First-principles data

| crystal | symmetry | method | result | lab value |
|---|---|---|---|---|
| Ca2 Mn1 O3 | #59 | PBEsol+DMFT at 600 K, paramagnetic | maximum instantaneous local moment along a single axis (DMFT) 4.87 Bohr magnetons; DMFT long-time local moment along one axis in the paramagnetic state, maximum over sites 4.9 Bohr magnetons; paramagnetic bandgap E_g calculated with DMFT 4.5 eV | - |
| cubic CsFeO2 | - | PBEsol+DMFT at 600 K, paramagnetic | maximum instantaneous local moment along a single axis (DMFT) 4.61 Bohr magnetons; DMFT long-time local moment along one axis in the paramagnetic state, maximum over sites 4.6 Bohr magnetons; paramagnetic bandgap E_g calculated with DMFT 3.2 eV | - |
| pyrochlore Mn2Sb2O7 | - | PBEsol+DMFT at 600 K, paramagnetic | maximum instantaneous local moment along a single axis (DMFT) 4.90 Bohr magnetons; DMFT long-time local moment along one axis in the paramagnetic state, maximum over sites 4.9 Bohr magnetons; paramagnetic bandgap E_g calculated with DMFT 1.6 eV | - |
| Ag1 Cl6 Cr1 K2 | #164 | PBEsol+DMFT at 600 K, paramagnetic | maximum instantaneous local moment along a single axis (DMFT) 3.20 Bohr magnetons; DMFT long-time local moment along one axis in the paramagnetic state, maximum over sites 3.0 Bohr magnetons | - |
| Cl8 Cr1 Na5 | #65 | PBEsol+DMFT at 600 K, paramagnetic | maximum instantaneous local moment along a single axis (DMFT) 3.22 Bohr magnetons; DMFT long-time local moment along one axis in the paramagnetic state, maximum over sites 3.1 Bohr magnetons | - |
| β-MnSe | - | PBEsol+DMFT at 600 K, paramagnetic | maximum instantaneous local moment along a single axis (DMFT) 4.81 Bohr magnetons; DMFT long-time local moment along one axis in the paramagnetic state, maximum over sites 4.8 Bohr magnetons; paramagnetic bandgap E_g calculated with DMFT 2.3 eV | MnSe (F-43m): band gap 3.4 eV (film) |
| CrVO4-type FeVO4 | - | PBEsol+DMFT at 600 K, paramagnetic | maximum instantaneous local moment along a single axis (DMFT) 4.71 Bohr magnetons; DMFT long-time local moment along one axis in the paramagnetic state, maximum over sites 4.7 Bohr magnetons; paramagnetic bandgap E_g calculated with DMFT 2.5 eV | FeVO4 (P-1): optical gap 2.1 eV |
| Bi1 Cr1 O3 | #62 | PBEsol+DMFT at 600 K, paramagnetic | maximum instantaneous local moment along a single axis (DMFT) 3.04 Bohr magnetons; DMFT long-time local moment along one axis in the paramagnetic state, maximum over sites 2.9 Bohr magnetons; paramagnetic bandgap E_g calculated with DMFT 2.5 eV | Bi1 Cr1 O3 (C2/c): band gap 2.7 eV (approximate value) |
| SrMnO3 | Pm-3m | PBEsol+DMFT at 600 K, paramagnetic | maximum instantaneous local moment along a single axis (DMFT) 3.12 Bohr magnetons; DMFT long-time local moment along one axis in the paramagnetic state, maximum over sites 2.9 Bohr magnetons; paramagnetic bandgap E_g calculated with DMFT 1.4 eV | SrMnO3 (4H hexagonal perovskite, P63/mmc): band gap 2.5 eV (film, UV-Vis transmission) |
| B2 Cr1 In1 O6 | #148 | PBEsol+DMFT at 600 K, paramagnetic | maximum instantaneous local moment along a single axis (DMFT) 3.10 Bohr magnetons; DMFT long-time local moment along one axis in the paramagnetic state, maximum over sites 3.0 Bohr magnetons; paramagnetic bandgap E_g calculated with DMFT 3.2 eV | - |
| Ca1 Fe3 O5 | #63 | PBEsol+DMFT at 600 K, paramagnetic | maximum instantaneous local moment along a single axis (DMFT) 4.76 Bohr magnetons; DMFT long-time local moment along one axis in the paramagnetic state, maximum over sites 4.7 Bohr magnetons; paramagnetic bandgap E_g calculated with DMFT 3.8 eV | - |
| Cl3 Fe1 K1 | #62 | PBEsol+DMFT at 600 K, paramagnetic | maximum instantaneous local moment along a single axis (DMFT) 3.89 Bohr magnetons; DMFT long-time local moment along one axis in the paramagnetic state, maximum over sites 3.9 Bohr magnetons; paramagnetic bandgap E_g calculated with DMFT 3.7 eV | - |